Simulation summary

NiAs-type MgTe, chromium dopant on a magnesium site, 1 in 24
functional: DFT-HSE06
remark: doubtful
calculated widest gap near the Fermi level: 1.232 eV
lab value: undoped MgTe (F-43m): band gap = 3.67 eV (2 K)

MgO2 [Pa-3]
functional: PBEsol+SOC
calculated widest gap near the Fermi level: 3.888 eV
calculated gap between filled and empty levels: 3.888 eV
lab value: MgO2 (Pa-3): optical gap = 4.41 eV (nanostructure, UV-Vis absorption)

AgAlS2 [P3m1], Mo substituting for Ag, 1 in 9
functional: DFT (LDA)
remark: doubtful
calculated widest gap near the Fermi level: 0.359 eV
lab value: undoped AgAlS2 (chalcopyrite, I-42d): band gap = 3.13 eV

Bi2Ge3O9 [P63/m, No. 176], tungsten dopant on a bismuth site, 1 in 4
functional: DFT-PBEsol
calculated widest gap near the Fermi level: 1.972 eV
calculated gap between filled and empty levels: 0.184 eV

BaO6RhSb [P312, No. 149], sulfur dopant on an oxygen site, 16.7% S
functional: DFT-HSE06
calculated widest gap near the Fermi level: 1.338 eV
calculated gap between filled and empty levels: 0.890 eV
net spin moment of the cell: 2 μB
largest spin moment on one atom: 1.057 μB

BeF3Rb [P212121, No. 19], neutral missing fluorine atom (site 1 of 3), 40-atom cell
functional: DFT-PBEsol
calculated widest gap near the Fermi level: 4.798 eV
calculated gap between filled and empty levels: 1.296 eV

CaMgAsO4F [C2/c], P substituting for O (3-fold site), 6.25% P
functional: DFT-r2SCAN
calculated widest gap near the Fermi level: 1.964 eV
calculated gap between filled and empty levels: 1.251 eV

Na2TlInS4 [P2/m], Se substituting for S (next to 2 In, 3 Na and 1 Tl), 1 in 16
functional: SG4
calculated widest gap near the Fermi level: 0.735 eV
calculated gap between filled and empty levels: 0.735 eV

ordered AgTe0.5S1.5 [Cc, No. 9]
functional: TASK
calculated widest gap near the Fermi level: 1.975 eV
calculated gap between filled and empty levels: 1.975 eV

Ge2MgNa4Se6 [C2, No. 5]
functional: BLYP
calculated widest gap near the Fermi level: 1.950 eV
calculated gap between filled and empty levels: 1.950 eV
lab value: band gap = 2.53 eV (UV-vis-NIR diffuse reflectance)

Pt3Rb2Se4 [Fmmm, No. 69], potassium dopant on a rubidium site, 1 in 8
functional: RS-DDH
calculated widest gap near the Fermi level: 2.108 eV
calculated gap between filled and empty levels: 2.108 eV

Cd8SSe3Te4 [P3m1, No. 156], chlorine dopant on a selenium site (site 2 of 3), 1 in 9
functional: DFT-HSE06
remark: doubtful
calculated widest gap near the Fermi level: 0.565 eV